First-principles data

With PET-MAD-S 1.6 (machine-learned potential), we obtain for cubic Sr2ZnMoO6 (at 5 GPa) a lowest zone-centre optic mode frequency (negative when imaginary) of -141.2 cm^-1.

With DFT (PBE), we obtain for niobium arsenide (I41md, #109) (remark: without LO-TO splitting) an ω_max(Γ) of 261 cm^-1. In experiments on NbAs (I41md), the highest zone-centre phonon is 275 cm⁻¹ (body-centred tetragonal, non-centrosymmetric (C4v), single crystal, 300 K, Raman spectroscopy).

Calculations on YGaInN3 (P3m1) with MACE-MPA-0 (machine-learned potential) yield an atomic volume of 12.5 Å3/atom.

With DFT (PBE), we obtain for Mn3Co2Ni (P4/mmm, #123) an atomic volume of 11.9 Å3/atom.

With BLYP, we obtain for NiS (Fm-3m) (-0.5% biaxial strain in the (001) plane) an atomic volume of 14.2 Å3/atom. Measurements on unstrained NiS (R3m) find a volume of 13.96 Å³/atom (diffraction).

Calculations on Al3InN4 (Cm) (+1.5% uniaxial strain along [010]) with mBJ yield an electron effective mass of 0.30 m_0.

Calculations on Pb3ZrTi2O9 (Cmm2, #35) with SevenNet-0 (machine-learned potential) yield an incompressibility of 64 GPa.

Calculations on GeSiO4 (P21, #4) (at 8 GPa) with DFT (PBEsol) yield an electron effective mass of 0.49 m_0.